Calculated properties

[r2SCAN] monoclinic LaGaSe2 [Pm, #6]: atomic volume = 25.0 A^3/atom
[HSE06] MgZnTi2O6 [R3]: atomic volume = 10.2 A^3/atom
[r2SCANh] monoclinic Be16Si16As31N [C2, #5]: atomic volume = 18.4 A^3/atom
[r2SCAN] tetragonal KAuCd3 [I4mm, #107]: atomic volume = 26.8 A^3/atom
[r2SCAN] monoclinic SiAs [C2/m]: atomic volume = 24.1 A^3/atom
[r2SCAN+rVV10] monoclinic AlSbI6 [C2/m, #12]: atomic volume = 42.2 A^3/atom [measured: volume 43.04 Å³/atom (diffraction)]
[r2SCAN] hexagonal ZnHf3N2 [P6_3/mmc, #194]: atomic volume = 14.2 A^3/atom
[r2SCAN] YScZr8N10 [P4/m]: atomic volume = 12.2 A^3/atom
[r2SCANh] monoclinic Sn7GeO16 [C2, #5]: atomic volume = 11.4 A^3/atom
[r2SCAN] cubic MgTaIr2 [Fm-3m, #225]: atomic volume = 15.5 A^3/atom
[PBEsol] orthorhombic YNiAl2 [Cmcm, #63]: atomic volume = 17.4 A^3/atom
[r2SCAN+rVV10] Ti3Re2Ag [P4/mmm]: atomic volume = 15.7 A^3/atom
[r2SCAN+rVV10] orthorhombic BaPbSi2O6 [Cmcm, #63]: atomic volume = 15.4 A^3/atom [measured: volume 15.51 Å³/atom (296 K, diffraction)]
[r2SCAN] trigonal Ba24Zr5WO36 [P-3, #147]: atomic volume = 18.3 A^3/atom
[HSE06] monoclinic bismuth(III) selenite (Bi2(SeO3)3) [P2_1/c, #14]: atomic volume = 16.3 A^3/atom [measured: volume 15.25 Å³/atom (293 K, diffraction)]
[r2SCAN] C16 Zr2Ni [I4/mcm, #140]: atomic volume = 18.3 A^3/atom [measured: volume 18.32 Å³/atom (diffraction)]
[r2SCAN] K2UO4 [I4/mmm]: atomic volume = 17.8 A^3/atom [measured: volume 17.62 Å³/atom (diffraction)]
[r2SCAN] tetragonal FeCo2Ga3 [P4/mmm, #123]: atomic volume = 12.0 A^3/atom
[r2SCAN+rVV10] rhombohedral InGaO2 [R32, #155]: atomic volume = 14.6 A^3/atom
[r2SCAN+U] monoclinic NaNi2O4 [P2/m, #10]: atomic volume = 10.9 A^3/atom
[r2SCAN] monoclinic Zr36Be [C2, #5], NM calculation: atomic volume = 23.2 A^3/atom
[r2SCAN] tetragonal AgAu5Si [P4/mmm, #123]: atomic volume = 17.6 A^3/atom
[LDA] tetragonal BaAg2Ge2 [I4/mmm, #139]: atomic volume = 21.4 A^3/atom [measured: volume 22.42 Å³/atom (diffraction)]
[r2SCAN] rhombohedral Bi3ScO6 [R-3, #148]: atomic volume = 16.1 A^3/atom
[r2SCAN] rhombohedral Ca2Cu17 [R-3m, #166]: atomic volume = 13.5 A^3/atom
[r2SCAN] AgGa7Si8O28 [P1]: atomic volume = 11.1 A^3/atom
[r2SCAN+rVV10] orthorhombic TlCuHfSe3 [Pnma, #62]: atomic volume = 24.1 A^3/atom
[r2SCANh] rhombohedral Ca3LaP3 [R3c, #161]: atomic volume = 24.8 A^3/atom
[r2SCAN] tetragonal Ba2YTi3O8 [P4/mmm, #123]: atomic volume = 12.8 A^3/atom
[r2SCAN] hexagonal Nb3Te4 [P6_3/m, #176]: atomic volume = 26.5 A^3/atom [measured: volume 25.69 Å³/atom (diffraction)]
[r2SCAN] NbMo4Ni4P4 [I4/m]: atomic volume = 12.6 A^3/atom
[r2SCAN] tetragonal ScNi2Ge3 [I4/mmm, #139]: atomic volume = 15.5 A^3/atom